C8H6Cl2O2 (P-1): calculated and measured properties

### Volume
| source | value | notes |
|---|---|---|
| r2SCAN+rVV10 | 10.88 Å³/atom | calculated |
| expt. | 11.51 Å³/atom | 150 K, diffraction |